| formula | symmetry | case | method | result | measured |
|---|---|---|---|---|---|
| TiOF | R-3m | - | PBEsol | length of lattice vector a 3.447 Å; lattice parameter c 17.32 Å; density ρ 4.632 g cm⁻³; average nearest-neighbour interatomic distance 2.089 Å; shortest interatomic distance d_min 2.021 Å | TiOF (rutile, P42/mnm): density = 4.22 g/cm³ (X-ray density, X-ray cell) |
| ordered AlAs0.5Sb0.5 | R3m, no. 160 | zinc on the aluminum site (next to 3 As and 1 Sb), substitution level 1/14 | PBE | length of lattice vector a 4.203 Å; lattice parameter c 20.94 Å; mean dopant-site bond length (CN = 4) 2.573 Å; lattice volume change on a per-atom basis -0.489 % | - |
| Ga2CS | P3m1 | under +2% of biaxial strain in the (0001) plane (on the ordered crystal's own axes) | PBE | length of lattice vector a 3.607 Å; lattice parameter c 6.187 Å | - |
| L12 TiZn3 | Pm-3m, no. 221 | zirconium on the titanium site, 12.5% Zr doping | PBEsol | length of lattice vector a 3.877 Å; mean dopant-site bond length (CN = 12) 2.792 Å; lattice volume change on a per-atom basis 1.598 % | - |
| half-Heusler BiLaPt | - | - | r2SCAN | length of lattice vector a 6.938 Å | a = 6.867 Å |
| beta-OPb | - | indium on the lead site, substitution level 1/16 | rVV10 | length of lattice vector a 5.906 Å; lattice constant b 5.583 Å; lattice parameter c 4.824 Å; mean dopant-site bond length (CN = 4) 2.270 Å; lattice volume change on a per-atom basis -0.481 % | - |
| H3MgTl | Pm-3m, no. 221 | - | PBE | length of lattice vector a 4.039 Å | - |
| ordered In0.375Ga0.625N | P3m1, no. 156 | zinc on the indium site (site 2 of 3), 16.7% Zn doping | PBE | length of lattice vector a 3.328 Å; lattice parameter c 21.86 Å; mean dopant-site bond length (CN = 4) 2.039 Å; lattice volume change on a per-atom basis -1.855 % | - |
| CuAu-type In0.5Ga0.5P | - | lead on the indium site, substitution level 1/8 | PBEsol | length of lattice vector a 4.003 Å; lattice parameter c 5.735 Å; mean dopant-site bond length (CN = 4) 2.662 Å; lattice volume change on a per-atom basis 1.499 % | - |
| monoclinic Ga2S3 | Cc, no. 9 | - | PBE | length of lattice vector a 11.44 Å; lattice constant b 6.550 Å; lattice parameter c 7.126 Å; density ρ 3.423 g cm⁻³; average nearest-neighbour interatomic distance 2.271 Å; lattice parameter β (conventional cell) 121.1 ° | a = 11.117, b = 6.404, c = 7.03 Å (powder, X-ray diffraction, on the paper's own axes), density = 3.65 g/cm³ (298 K) |
| BIn2Sb3 | Imm2, no. 44 | - | PBEsol | length of lattice vector a 4.224 Å; lattice constant b 12.85 Å; lattice parameter c 6.211 Å; density ρ 5.965 g cm⁻³; average nearest-neighbour interatomic distance 2.469 Å; shortest interatomic distance d_min 2.273 Å | - |
| CoTe2 | - | slab cut parallel to the (010) plane, ~9 Å thick | PBE | length of lattice vector a 3.939 Å; lattice constant b 5.358 Å; average nearest-neighbour interatomic distance 2.513 Å; thickness t measured between outermost atomic centres 8.173 Å | - |